DFT results

Crystal  Symmetry  Case  Theory  Remark  Calculated energy gap [eV]  observed
Li5PSe  P4/mmm, #123  constrained to the Li5PS lattice  DD-PBE0  -  2.39  -
LuLi3Br6  R3, #146  -  DFT-HSE06  -  5.77  -
ordered CdS0.5Se0.5  I41/amd, #141  under biaxial strain of +0.75% in the (001) plane  DFT-HSE06  -  0.62  -
W4Ta5  P-3m1, #164  -  DFT-r2SCAN  -  0.00  -
β-Lu2Si2O7  -  under biaxial strain of +3% in the (100) plane  DFT (LDA)  -  4.45  unstrained Lu2Si2O7 (C2/m): optical gap 7.15 eV (10 K, exciton peak in synchrotron VUV luminescence excitation)
SiC  P42/mnm, #136  -  DFT-HSE06  -  2.96  SiC (α (mainly 6H), P63mc): band gap 2.86 eV (298 K)
ordered Zr0.5Ti0.5N  Pmmn, #59  -  DFT-HSE06  -  0.00  -
Ta4Ti  R-3m, #166  -3.6% equibiaxial strain in (0001), other strain components zero  DFT-r2SCAN  -  0.00  -
Pt3Ru2  R-3m, #166  under biaxial strain of +1.6% in the (0001) plane  optB86b-vdW  -  0.00  -
Fe5Ni  P4/mmm  +3% uniaxial strain along [001]  DFT-HSE06  not the ground state  0.00  -
Pd3Sc2Ca  P4/mmm, #123  constrained to the CaSc2Ni3 lattice  TM  -  0.00  -
ScAl  P21/m  -  DFT-HSE06  -  0.00  -
ordered In0.5GaAl0.5NAs  Pm, #6  4 GPa  DFT-HSE06  -  0.00  -
WAu  Cmme  -  DFT-PBEsol  -  0.00  -
CuAgZnSiSTe3  P1  +1.6% biaxial strain in the (001) plane  rMGGAC  -  0.89  -
GaRhS  Pmn21, #31  -  LAK  -  0.63  -